Compound, Space group, Method, Remark, Highest Γ-point phonon frequency [1/cm], measured
HoPO4, "I41/amd, #141", "r2SCAN, harmonic", without LO-TO splitting, 1063, "highest zone-centre phonon = 1055 cm⁻¹ (295 K, micro-Raman)"